Calculated properties

Compound; Space group; Functional; Remark; Result; observed
Cl4Li2Mg; Imma; DFT-r2SCAN; -; "density 2.12 g/cm³; energy above competing phases -4 meV/atom; cohesive energy 3.55 eV/atom"; -
Ag6GaZn; Fm-3m; DFT-PBEsol; -; volume 16 Å³/atom; -
Ag2Ca3NaO6; Cm; r²SCAN+rVV10, for the best-conducting or the mean polarisation; -; energy of the lowest plasmon for the best-conducting or the mean polarisation 2.60 eV; -
Hg2O4W; C2/c; an optimally tuned hybrid (PBE-based, with a spin-orbit correction); -; calculated excess of the least direct gap over the band gap, by the optimally tuned hybrid 0.79 eV; -
MoO3; R3c; DFT-HSE06; -; calculated least direct gap 3.88 eV; MoO3 (orthorhombic alpha-MoO3, Pnma): smallest direct gap = 3.2 eV (nanostructure, diffuse reflectance spectroscopy)
Be2F5Na; C2; r²SCAN, of the electrons alone, at long wavelengths; -; "birefringence 0.010; refractive index 1.322"; -
BiBrI2; Imm2; DFT-r2SCAN; -; "density 5.20 g/cm³; energy above competing phases 46 meV/atom; cohesive energy 2.12 eV/atom"; -
Ca2Sn3Te5; R-3m; r²SCAN+rVV10; -; calculated band gap 0.6 eV; -
scheelite-type CsO4Tc; I41/a; DFT-r2SCAN; without LO-TO splitting; highest zone-center phonon frequency 952 cm-1; -
Sr2TaSbO6; R-3; DFT-r2SCAN; -; calculated band gap 1.8 eV; -
Br4HgLi2; Pmn21; r²SCAN+rVV10; -; volume 28 Å³/atom; -
Tl3ScF6; R-3; DFT-HSE06; -; calculated least direct gap 5.41 eV; -
NbH; Cccm; DFT-PBEsol; -; "product of λ and the phonons' mean square energy 756 meV²; logarithmic mean energy of the phonons that couple 22.8 meV"; -
InMg2Pd; P4/mmm; r²SCAN+rVV10; -; "width of the hyperbolic range of photon energy 0.00 eV; chroma C* 2; lightness L* 87; redness a* 2; yellowness b* -1; least plasma energy over polarisations 7.30 eV"; -
AuF6Li; R-3; DFT-r2SCAN; -; "change of the mean refractive index with pressure 27.17 10⁻³ per GPa; largest stress-optic coefficient 10.6 per TPa; largest acousto-optic figure of merit for longitudinal sound 21.26 10⁻¹⁵ s³/kg"; -
AcH3Rh; Pm-3m; DFT-r2SCAN; -; volume 12 Å³/atom; -